Calculated properties

A (001)-oriented surface of Pb<sub>2</sub>SeTe [#2] (14.5 Å film) was studied in HSE06@PBE, where its calculated band gap equals 0.95 eV. In the lab, bulk PbSe0.5Te0.5 (alloy, Fm-3m) shows a band gap of 0.3 eV (300 K, optical gap).
Within DFT-HSE06, Ge<sub>6</sub>Si<sub>5</sub>Sn [#6] is found to have a calculated band gap of 0.79 eV.